Calculated properties

rock salt LaP (space group Fm-3m, no. 225) | PET-MAD-S 1.6 (machine-learned potential) (remark: without LO-TO splitting) | highest Γ-point phonon frequency: 186 1/cm
fluorite-type PtSn2 (space group Fm-3m) | PBE (remark: without LO-TO splitting) | highest Γ-point phonon frequency: 135 1/cm
NaCdSb (space group Pnma, no. 62) | r2SCAN (remark: without LO-TO splitting) | highest Γ-point phonon frequency: 159 1/cm
ScGe2TaO6 (space group Fm-3m, no. 225) | MACE-MPA-0 (machine-learned potential) (remark: without LO-TO splitting) | highest Γ-point phonon frequency: 864 1/cm
MoP (space group P-6m2, no. 187), -2.25% (0001) biaxial strain, out-of-plane dimension fixed | CHGNet 0.3.0 (machine-learned potential) (remark: without LO-TO splitting) | highest Γ-point phonon frequency: 316 1/cm [experimental value: unstrained MoP (P-6m2): highest zone-centre phonon = 409 cm⁻¹ (single crystal, Raman at room temperature)]
CoPd (space group P-6m2), -1.5% uniaxial strain along [0001] | PBEsol (remark: without LO-TO splitting) | highest Γ-point phonon frequency: 279 1/cm
ZnP4 (space group P2_1/c, no. 14) | SevenNet-l3i5 (machine-learned potential) (remark: without LO-TO splitting) | highest Γ-point phonon frequency: 413 1/cm
FeCo6Ni (space group Pm, no. 6) | PET-OMat-S (machine-learned potential) (remark: without LO-TO splitting) | highest Γ-point phonon frequency: 277 1/cm
Ag2SnCl6 (space group Fm-3m, no. 225) | SevenNet-0 (machine-learned potential) (remark: without LO-TO splitting) | highest Γ-point phonon frequency: 335 1/cm
ordered GaP0.5Sb0.5 (space group P-4m2, no. 115) | PBE (remark: without LO-TO splitting) | highest Γ-point phonon frequency: 302 1/cm
Cd2HgSeTe2 (space group I-4m2) | revPBE+D3(BJ) (remark: without LO-TO splitting) | highest Γ-point phonon frequency: 176 1/cm
PbSi5 (space group P3m1, no. 156) | MACE-MPA-0 (machine-learned potential) (remark: without LO-TO splitting) | highest Γ-point phonon frequency: 421 1/cm
Zr4HfC2N3 (space group I4/mmm, no. 139) | SevenNet-0 (machine-learned potential) (remark: without LO-TO splitting) | highest Γ-point phonon frequency: 568 1/cm
NbGe2 (space group I4/mmm), at 3 GPa | PET-OMAD-S (machine-learned potential) (remark: without LO-TO splitting) | highest Γ-point phonon frequency: 211 1/cm
quartz (SiO2) (space group P3_121, no. 152), at p = 20 GPa | PET-MAD-S 1.6 (machine-learned potential) (remark: without LO-TO splitting) | highest Γ-point phonon frequency: 1157 1/cm [experimental value: SiO2 (P3221) at ambient pressure: highest zone-centre phonon = 1157 cm⁻¹ (1.5 K, infrared reflectivity fit)]
GeZrO4 (space group P-4m2, no. 115) | MACE-MPA-0 (machine-learned potential) (remark: without LO-TO splitting) | highest Γ-point phonon frequency: 670 1/cm [experimental value: GeZrO4 (I41/a): highest zone-centre phonon = 802 cm⁻¹ (powder, Raman spectroscopy)]
GeSe, freestanding sheet, uniaxially strained by +4.8% along a shortest lattice vector, transverse dimensions unchanged | PET-OMAD-S (machine-learned potential) (remark: without LO-TO splitting) | highest Γ-point phonon frequency: 239 1/cm
rock salt TiC | GFN1-xTB (tight binding) (remark: without LO-TO splitting) | highest Γ-point phonon frequency: 381 1/cm
YPtBi (space group F-43m, no. 216) | SevenNet-0 (machine-learned potential) (remark: without LO-TO splitting) | highest Γ-point phonon frequency: 134 1/cm
double perovskite Ba2MgWO6, -0.8% (001) biaxial strain | PBEsol (remark: without LO-TO splitting) | highest Γ-point phonon frequency: 817 1/cm [experimental value: unstrained Ba2MgWO6 (Fm-3m): highest zone-centre phonon = 807 cm⁻¹ (300 K, Raman spectroscopy)]
L12 Ni3Ga | SevenNet-0 (machine-learned potential) (remark: without LO-TO splitting) | highest Γ-point phonon frequency: 247 1/cm
Heusler TiFe2Sn (space group Fm-3m, no. 225), -0.8% (001) biaxial strain | PET-OMat-S (machine-learned potential) (remark: without LO-TO splitting) | highest Γ-point phonon frequency: 262 1/cm
WRu2Al (space group Fm-3m, no. 225) | PBE (remark: without LO-TO splitting) | highest Γ-point phonon frequency: 302 1/cm
PtIr3Ge2Si2 (space group Amm2) | MACE-MPA-0 (machine-learned potential) (remark: without LO-TO splitting) | highest Γ-point phonon frequency: 289 1/cm